[DFT (r2SCAN)] As5 B2 Ga1 In2 [#8]: formation energy = -0.05 eV/atom
[WC] chalcopyrite AgAlS2: cell volume per atom = 20.8 A^3/atom [measured: volume 20.80 Å³/atom (diffraction)]
[hybrid DFT (HSE06)] Ga5 Hf1 Ru1 [#123]: second-order elastic constant C44 = 58.68 GPa, VRH Poisson's ratio = 0.310, longitudinal sound velocity vl (polycrystalline) = 4.645 km/s, vt (polycrystal) = 2.436 km/s, elastic Debye temperature θD = 316.7 K
[DFT-PBEsol] Au2 Ge1 S2 Se2 Sr1 [#5], on the lattice of SrAg2GeS2Se2 (remark: without LO-TO splitting): highest optical phonon frequency at Γ = 365 1/cm
[PET-OMat-S (machine-learned potential)] N1 Ti2 [#162]: Voigt–Reuss–Hill shear modulus = 103.6 GPa, isotropic Young's modulus in the Voigt–Reuss–Hill (VRH) scheme = 262.7 GPa, second-order elastic constant C11 = 333.6 GPa, second-order elastic constant C12 = 117.8 GPa, second-order elastic constant C13 = 112.6 GPa, second-order elastic constant C33 = 346.6 GPa
[hybrid DFT (HSE06)] M'-LuTaO4, +2.4% biaxial strain in the (100) plane, other dimensions held: theoretical E_gap = 5.90 eV
[vdW-DF-C09] MgLaCu2P2 [P-3m1]: density of states within about 0.2 eV of the Fermi energy = 0.268 states/eV per atom
[r2SCAN+SOC] Ti2Hg [I4/mmm]: formation energy = -0.17 eV/atom